Simulation summary

With r²SCAN, we obtain for a neutral Fe vacancy in TiMnFePt (F-43m) (32-atom cell) (remark: doubtful) an electronic DOS in a window of about ±0.4 eV centered on the Fermi energy of 0.494 states/eV per atom, a spin polarization near the Fermi level of 15.62 %, a M_tot per cell of 38.06 μB and a highest spin magnetic moment among all atomic sites of 3.706 μB.
Calculations on Te substituting for P (next to 1 Si) in ZrSiP2 (P1) (1 in 14) with GGA-PBEsol yield a substitution energy of 1.7 eV.
With r²SCAN+rVV10, we obtain for Ge_Ni in L12 Ni3Mn (Pm-3m) (1/24 substitution) a substitution energy of -0.6 eV.
Calculations on the (100) face of ordered Cs0.2Rb0.8Br (Immm) (9.8 Å thick film) with vdW-DF-cx yield an E_vac − E_CBM of 1.9 eV.
Calculations on Sb_i⁰ in ScSb (P6_3/mmc) (32-atom supercell, Sb-rich conditions) with PET-OMat-S (machine-learned potential) yield a formation enthalpy of 2.2 eV.
Calculations on the (010) face of MnInF3 (Ama2) (13.5 Å thick film) with PET-OMat-S (machine-learned potential) (remark: not the ground state) yield a surface energy σ of 0.1 J/m².
With r²SCAN, we obtain for a neutral As vacancy in MgRh6SiAs3 (P-6m2) (33-atom cell) an electronic DOS in a window of about ±0.4 eV centered on the Fermi energy of 0.462 states/eV per atom.
With HISS, we obtain for the (100) face of NbZrNO3 (P2_1) (10.0 Å thick film) a computed Eg^dir of 4.532 eV.
With GGA-PBEsol, we obtain for Zn_i⁰ in SnZnRh (F-43m) (supercell of 24 atoms) an electronic DOS in a window of about ±0.4 eV centered on the Fermi energy of 0.414 states/eV per atom.
With LDA, we obtain for Cl_i⁰ in InNa3Cl6 (R3) (supercell of 30 atoms) a M_tot per cell of 1 μB and a highest spin magnetic moment among all atomic sites of 0.382 μB.
With HISS, we obtain for In3Ga5Se4S4 (Pm) a computed Eg^dir of 2.117 eV and a harmonic mean of the directional hole effective masses of 0.395 m_0.
Calculations on Cu3N (Pm-3m) with MACE-MPA-0 (machine-learned potential) yield a mean atomic volume of 14 Å^3/atom. When Cu3N (Pm-3m) is measured, the volume is 13.87 Å³/atom (diffraction).
Calculations on Sc4AsTe3 (I4/mmm) with PET-MAD-S 1.6 (machine-learned potential) yield an incompressibility of 65 GPa.
Calculations on Sb_Ge in GeS2 (I-42d) (1/16 substitution) with HSE06 yield a M_tot per cell of 1 μB and a highest spin magnetic moment among all atomic sites of 0.139 μB.
With HSE06, we obtain for La substituting for Sr (10-fold site) in Sr3SiO5 (I4/mcm) (1 in 12) (remark: doubtful: it includes the strain energy of another functional's geometry) a substitution energy of 1.9 eV.
Calculations on In4Ga2B2As7N (P1) (close pair) with HSE06 yield a computed energy of the lowest unoccupied state relative to the highest occupied state of 0.047 eV.
With HSEsol, we obtain for Cr9WMo3 (R3m) a mean atomic volume of 12 Å^3/atom.
With r²SCAN, we obtain for Pd substituting for Cu (site 1 of 2) in YbCu2 (P63/mmc) (1 in 24) (remark: doubtful: the average over energy may be far from the value at the Fermi level itself, and can even change the other way) an electronic DOS in a window of about ±0.4 eV centered on the Fermi energy of 2.756 states/eV per atom.
Calculations on As_Te (site 3 of 3) in a sheet of Zr2HfSe3Te3 (1/9 substitution) with PET-OMAD-S (machine-learned potential) yield a substitution energy of 0.9 eV.
With mBEEF, we obtain for Tl_Al in Al4Ag8Y (C2/m) (1/8 substitution) a substitution energy of 1.3 eV.
Calculations on V_B⁰ (site 4 of 5) in B5N2PAs2 (Cm) (30-atom supercell, referenced to the pure elements) with LDA (remark: doubtful: it includes the strain energy of another functional's geometry) yield a formation enthalpy of 0.2 eV.
With GGA-PBEsol, we obtain for the (100) face of HgTl2GeTe4 (I-42m) (4.2 Å thick film) a surface energy σ of 0.3 J/m².
With rVV10, we obtain for vanadium on the Mo site (next to 1 S, 2 Se and 3 Te) in Mo3S2SeTe3 (Cm) (1/15 substitution) a computed largest energy gap near the Fermi level of 0.565 eV and a computed energy of the lowest unoccupied state relative to the highest occupied state of 0.000 eV.
With r²SCAN, we obtain for Hf_Nb in NbLaNaKO5 (P4/nmm) (1/4 substitution) a M_tot per cell of 1 μB and a highest spin magnetic moment among all atomic sites of 0.098 μB.
Calculations on the (110) face of Heusler Ni2MgSb (4.3 Å thick film) with r²SCAN yield an average nearest-neighbor distance of 2.555 Å, a film thickness measured between the outermost atomic centers of 2.830 Å and a min. internuclear distance of 2.553 Å.
Calculations on a (001) slab of GeO2 (approximately 10 Å thick) with SOGGA yield a computed Eg^dir of 2.575 eV.
Calculations on NiSr2Si3 (P-62m) with GGA-PBEsol yield a mean atomic volume of 21 Å^3/atom.
With GGA-PBEsol, we obtain for Mg2In5Bi (Pbam) a frequency of the lowest Γ-point optical mode (negative values denote imaginary frequencies) of 19.48 cm⁻¹.
With r²SCAN, we obtain for the (11-20) face of Ti4N3 (R-3m) (7.4 Å thick film) an average nearest-neighbor distance of 1.988 Å, a film thickness measured between the outermost atomic centers of 5.884 Å and a min. internuclear distance of 1.892 Å.
Calculations on Mg_Zn⁰ in ZnScMg2 (P4mm) (32-atom supercell, referenced to the pure elements) with GGA-PBEsol yield a formation enthalpy of 0.7 eV.
Calculations on PtRhFe4 (F-43m) with HISS (remark: doubtful: the cells may be in different spin or electronic states, so their differences needn't come from the stated change) yield an electronic DOS in a window of about ±0.4 eV centered on the Fermi energy of 0.469 states/eV per atom and a spin polarization near the Fermi level of -56.82 %.
With GGA-PBEsol, we obtain for GaCu2BSe2S2 (Ama2) an alloy formation enthalpy from the Ama2 parent compounds Cu2GaBSe4 and Cu2GaBS4 of 7.25 meV atom⁻¹.